{"formula": "PtAl4Pb", "sg": "P4/mmm", "xc": "BEEF-vdW", "V/N [Å^3/atom]": 21.3}
{"formula": "Pt2Rh3Al5", "sg": "P4/mmm", "xc": "MACE-MPA-0 (machine-learned potential)", "V/N [Å^3/atom]": 14.0}
{"formula": "CaPtPd2", "sg": "P4/mmm", "xc": "MS-PBEl", "V/N [Å^3/atom]": 17.0}
{"formula": "HfOs4Zn2Ge", "sg": "P4/mmm", "xc": "DFT (r2SCAN)", "V/N [Å^3/atom]": 14.5}
{"formula": "Pb5Ge4Si7", "sg": "Pm", "xc": "PET-MAD-S 1.6 (machine-learned potential)", "V/N [Å^3/atom]": 26.3}
{"formula": "CN6O", "sg": "Pnma", "case": "(001)-plane biaxial strain: +0.75%", "xc": "r2SCAN+D3(BJ)", "remark": "doubtful: the pseudopotential, basis or grid may have caused an error", "V/N [Å^3/atom]": 13.0, "experiment": "unstrained CN6O (Pnma): volume 13.58 Å³/atom (150 K, diffraction)"}
{"formula": "Zr3MoC4", "sg": "I4/mmm", "xc": "r2SCAN+SOC", "V/N [Å^3/atom]": 12.3}
{"formula": "C12H8O4S4", "sg": "C222_1", "case": "(001)-plane biaxial strain: +2.4%", "xc": "r2SCAN+D3(BJ)-ATM", "V/N [Å^3/atom]": 11.3, "experiment": "unstrained C12H8O4S4 (C2221): volume 11.22 Å³/atom (293 K, diffraction)"}